{"formula": "rhombohedral GeSi7", "sg": "R3m", "case": "under biaxial strain of -0.8% in the (0001) plane", "xc": "Tersoff (force field)", "atomic volume [A^3/atom]": 20.1}
{"formula": "cubic Cd3SrF8", "sg": "Pm-3m", "case": "under 4 GPa", "xc": "PBEsol", "atomic volume [A^3/atom]": 13.3}
{"formula": "trigonal B2NSb", "sg": "P3m1", "case": "under biaxial strain of +2% in the (0001) plane", "xc": "r2SCAN", "atomic volume [A^3/atom]": 12.5}
{"formula": "cubic NiLiCsF6", "sg": "F-43m", "xc": "PBE", "atomic volume [A^3/atom]": 17.9}
{"formula": "rhombohedral bismuth", "xc": "PBEsol", "atomic volume [A^3/atom]": 34.4, "experimental value": "volume 35.39 Å³/atom (diffraction)"}
{"formula": "orthorhombic Ru3MoZr2Si3", "sg": "Amm2", "xc": "PBEsol", "atomic volume [A^3/atom]": 15.0}
{"formula": "monoclinic TaBiSr2O6", "sg": "P21/c", "xc": "MACE-MPA-0+D3(BJ) (machine-learned potential)", "atomic volume [A^3/atom]": 14.8}
{"formula": "TaWS2Se2", "sg": "P3m1", "case": "+2.4% uniaxial strain along [1-100]", "xc": "PBE+D3(BJ)", "atomic volume [A^3/atom]": 19.6}
{"formula": "BaSrRu2O6", "sg": "Amm2", "case": "+1% uniaxial strain along [100]", "xc": "MACE-MPA-0 (machine-learned potential)", "atomic volume [A^3/atom]": 13.2}
{"formula": "Pb2SiSe4", "sg": "P21/c", "case": "-0.75% biaxial strain in the (001) plane", "xc": "PBEsol", "atomic volume [A^3/atom]": 27.7, "experimental value": "unstrained Pb2SiSe4 (P21/c): volume 27.97 Å³/atom (diffraction)"}
{"formula": "monoclinic Ti3ZrSi8", "sg": "Cm", "xc": "SevenNet-l3i5 (machine-learned potential)", "atomic volume [A^3/atom]": 15.0}
{"formula": "trigonal CrHfCN", "sg": "P3m1", "xc": "PBE", "atomic volume [A^3/atom]": 10.3}
{"formula": "alpha-iron", "xc": "r2SCAN", "atomic volume [A^3/atom]": 11.7, "experimental value": "volume 11.70 Å³/atom (8 K, diffraction)"}
{"formula": "tetragonal HgRb2F4", "sg": "I4/mmm", "case": "under 0.5 GPa", "xc": "r2SCAN", "atomic volume [A^3/atom]": 20.4}
{"formula": "orthorhombic tridymite (silicon dioxide)", "sg": "C2221", "case": "+0.75% uniaxial strain parallel to [100]", "xc": "non-SCC DFTB (tight binding)", "atomic volume [A^3/atom]": 14.1, "experimental value": "unstrained SiO2 (C2221): volume 15.08 Å³/atom (diffraction)"}
{"formula": "stannite SnCdCu2Te4", "xc": "PET-OMAD-S (machine-learned potential)", "atomic volume [A^3/atom]": 29.6}
{"formula": "monoclinic MnCdO2", "sg": "C2/m", "case": "-0.8% uniaxial strain parallel to [100]", "xc": "PBE", "atomic volume [A^3/atom]": 12.3}
{"formula": "monoclinic Zn2CdO3", "sg": "Cm", "case": "+1% uniaxial strain parallel to [010]", "xc": "PBEsol", "atomic volume [A^3/atom]": 13.2}
{"formula": "tetragonal In4NPAs2", "sg": "P-42m", "case": "under 1 GPa", "xc": "PBEsol", "atomic volume [A^3/atom]": 23.5}
{"formula": "trigonal Mo4S3Se3Te2", "sg": "P3m1", "case": "under biaxial strain of +1.6% in the (0001) plane", "xc": "PET-OMat-S+D3(BJ) (machine-learned potential)", "atomic volume [A^3/atom]": 20.3}
{"formula": "tetragonal MgSnS2", "sg": "P4mm", "xc": "rev-vdW-DF2", "atomic volume [A^3/atom]": 24.4}
{"formula": "Ga5PAs4", "sg": "R3m", "case": "-1% biaxial strain in the (0001) plane", "xc": "CHGNet 0.3.0 (machine-learned potential)", "atomic volume [A^3/atom]": 22.8}
{"formula": "hexagonal AlBNP", "sg": "P-6m2", "xc": "PET-OMAD-S+D3(BJ) (machine-learned potential)", "atomic volume [A^3/atom]": 13.8}
{"formula": "tetragonal HZO (HfZrO4)", "sg": "P-4m2", "case": "+2.4% uniaxial strain parallel to [001]", "xc": "PBEsol", "atomic volume [A^3/atom]": 11.2}
{"formula": "indium(III) phosphide (InP)", "case": "under biaxial strain of +1.2% in the (001) plane", "xc": "PBEsol", "atomic volume [A^3/atom]": 25.6, "experimental value": "unstrained InP (F-43m): volume 25.41 Å³/atom (diffraction)"}
{"formula": "tetragonal In3Si6N11", "sg": "P4bm", "xc": "PET-MAD-S 1.6 (machine-learned potential)", "atomic volume [A^3/atom]": 11.5}
{"formula": "orthorhombic Al2LiNaSe4", "sg": "C2221", "xc": "PBEsol", "atomic volume [A^3/atom]": 25.1}
{"formula": "wurtzite indium(III) antimonide", "case": "+0.8% uniaxial strain parallel to [1-100]", "xc": "PET-OMat-S (machine-learned potential)", "atomic volume [A^3/atom]": 36.7, "experimental value": "unstrained InSb (F-43m): volume 33.98 Å³/atom (diffraction)"}
{"formula": "rhombohedral Cr4CaO8", "sg": "R-3m", "xc": "PBEsol", "atomic volume [A^3/atom]": 12.2}
{"formula": "O3-sodium cobalt oxide", "case": "+0.8% uniaxial strain parallel to [1-100]", "xc": "PET-OMAD-S+D3(BJ) (machine-learned potential)", "atomic volume [A^3/atom]": 9.1}
{"formula": "monoclinic ZrHfSe2Te2", "sg": "Pm", "xc": "PBE+D3(BJ)", "atomic volume [A^3/atom]": 26.5}
{"formula": "wurtzite aluminium phosphide", "sg": "P63mc", "xc": "r2SCAN", "atomic volume [A^3/atom]": 20.5}